DFT results

Calculations on Cu2Pt [#164] with LAK yield a calculated VBM–CBM gap of 0.00 eV. With EAM (force field), we obtain for B19 AuTi [#51] (+1.5% [010] uniaxial strain, lateral dimensions fixed) a strain-induced change in total energy of 1.875 meV per atom and a σ (uniaxial, tension positive) of 2.178 GPa. Calculations on Zr6SiAs2 [#189] with BEEF-vdW yield a formation energy from the elements of -0.86 eV per atom. With DD-RSH-CAM, we obtain for ScB4Sb5 [I-4] a calculated VBM–CBM gap of 0.98 eV. With HSE06, we obtain for Cu2AlIn5P4S4 [I-42m] a calculated min. direct gap of 1.419 eV. With HSE06+D3(BJ), we obtain for NbMoS4 [#38] a calculated VBM–CBM gap of 0.00 eV. With PBEsol, we obtain for D019 trititanium aluminide (under biaxial strain of -0.5% in the (11-20) plane) a volume of 16.0 Å^3/atom. When unstrained Ti3Al (P63/mmc) is measured, the volume is 16.72 Å³/atom (300 K, diffraction). Calculations on ZrHgCu2S2Te2 [#5] with PBEsol yield a volume of 24.6 Å^3/atom. Calculations on Co4FeNi5 [#123] with rVV10 (remark: doubtful: it includes the strain energy of another functional's geometry) yield a formation energy from the elements of 0.13 eV per atom. With r²SCAN, we obtain for Al2NiCo2Ru [#156] (under 7.5 GPa pressure) a net magnetization of 0.41 μ_B/atom. Calculations on Fe2Si [P4/mmm] (no spin) with r2SCAN-L (remark: doubtful: it includes the strain energy of another functional's geometry) yield a relative energy vs. the run started from ferromagnetic order of 240.3 meV per Fe atom. With HSE06, we obtain for Al2Ga2PSb3 [#1] (P1-type order, 42% pairs of dissimilar atoms) a crystal density of 4.587 g cm⁻³, an average distance from each atom to its closest neighbor of 2.512 Å, a unit-cell edge length a of 7.307 Å, a lattice constant b of 7.315 Å and a unit-cell edge length c of 8.463 Å.